Ni12ZnB5 (Immm) was studied in r2SCAN, where its lightness (L*) equals 82, its a* value equals 0.00, its yellowness (b*) equals 2 and its C* (CIELAB color) equals 2.
Experiment gives MnCr2O4 (Fd-3m) a band gap of 2.5 eV (single crystal, 10 K, optical conductivity onset from reflectivity). MnCr2O4 (Fd-3m) was studied in HSE06, where its calculated direct band gap equals 3.98 eV.